formula & space group & system & theory & remark & work function [eV] & experimental value \\
\hline
TiPdSi$_2$ (010) surface & P2$_1$/m & 7.0 Å film & DFT-LDA & - & 4.73 & - \\
AgCu$_2$Al$_3$ (100) surface & C2 & 9.1 Å film & DFT (PBEsol) & - & 4.48 & - \\
δ′-NbN (10$\bar{1}$0) surface & P6$_3$/mmc & 10.2 Å film & DFT (PBE) & - & 3.56 & NbN (phase not stated): work function = 3.92 eV \\
ReGe$_2$ (100) surface & C2/m & 8.0 Å film & r2SCAN meta-GGA & - & 4.75 & - \\
ZrGa2-type TiAl$_2$ (100) surface & - & 5.9 Å film & r2SCAN meta-GGA & - & 4.23 & - \\
ScSbSe2Te & R3m & sheet, 3 layers & DFT-LDA & doubtful & 5.92 & - \\
Ta$_2$TiC$_3$ (010) surface & Immm & 8.9 Å film & BLYP & - & 3.35 & - \\
D024 HfPd$_3$ (0001) surface & - & 16.3 Å film & r2SCAN meta-GGA & - & 4.89 & - \\
GeSiP$_2$ (010) surface & Cm & 8.6 Å film & DFT (PBEsol) & - & 4.94 & - \\
WGeSi & - & film, in (110) orientation,, about 9 Å thick, with Sn for the outermost Ge & rSCAN & - & 4.56 & - \\
Pd$_2$Ni$_5$ (100) surface & C2/m & 4.2 Å film & revPBE & - & 4.45 & - \\
rhombohedral graphite (C) & R$\bar{3}$m & nanosheet, 3 layers & r2SCAN meta-GGA & doubtful & 4.35 & C (graphene): work function = 4.5 eV (monolayer, pristine, undoped) \\
Au$_9$HgSn$_2$ (100) surface & C2 & 4.4 Å film & DFT (PBE) & - & 4.66 & - \\
Ta2NbC3 & Immm & (001) surface, 4.7 Å film & DFT (PBEsol) & - & 4.27 & - \\
PtPdCu2 & C2/m & (010) surface, 8.2 Å film & DFT (PBE) & - & 4.78 & - \\
MoSeTe & P3m1 & sheet, 4 layers & PBE+D3(BJ) & doubtful & 4.04 & - \\
IrCoAl$_2$ (110) surface & Fm$\bar{3}$m & 12.4 Å film & DFT-LDA & - & 5.02 & - \\
WMoO6 & Amm2 & sheet, 2 layers & DFT-LDA & doubtful & 8.28 & - \\
Hf$_2$SSe$_2$Te & Pm & nanosheet, 4 layers & PBE+D3(BJ) & doubtful & 4.90 & - \\
NbW2 & I4/mmm & (100) surface, 4.8 Å film & DFT (PBE) & - & 3.78 & - \\
Hf$_4$CP$_4$ (100) surface & I4/mmm & 6.8 Å film & DFT (PBEsol) & - & 4.22 & - \\
HfVSe$_4$ (001) surface & P2$_1$/c & 8.9 Å film & DFT (PBEsol) & - & 5.12 & - \\
CoPtNi (11$\bar{2}$0) surface & P3m1 & 6.5 Å film & DFT (PBEsol) & - & 4.85 & - \\
RuNbO$_4$ (100) surface & Cmmm & 9.7 Å film & optB88-vdW & - & 5.00 & - \\
hcp Al (11$\bar{2}$0) surface & - & 21.5 Å film & DFT (PBEsol) & - & 4.15 & Al (Fm-3m): work function = 4.08 eV (approximate, electrode metal) \\
InSe (010) surface & Pnnm & 11.1 Å film & DFT (PBEsol) & - & 4.24 & InSe (R3m): work function = 4.5 eV ((001) face, XPS secondary-electron cutoff) \\
BeZrB (11$\bar{2}$0) surface & P$\bar{6}$m2 & 8.5 Å film & DFT-LDA & - & 3.97 & - \\
TaWO$_4$ (100) surface & Cmmm & 10.5 Å film & DFT (PBEsol) & - & 4.31 & - \\
MnPS$_3$ & C2/m & nanosheet, 1 layer & DFT-LDA & not the ground state & 5.29 & MnPS3 (layered MPS3 structure, C2/m): work function = 5.45 eV (few layers, 13 layers, (001) face, ARPES secondary electron cutoff) \\
V$_2$CB & - & film, in (110) orientation,, about 8 Å thick ({100} on the underlying cubic axes), with Cr for the outermost V & DFT (PBEsol) & - & 4.85 & - \\
GaAl2Sb3 & Imm2 & (010) surface, 6.5 Å film & r2SCAN meta-GGA & - & 4.90 & - \\
TaW (010) surface & Cmme & 9.2 Å film & DFT (PBEsol) & - & 4.92 & - \\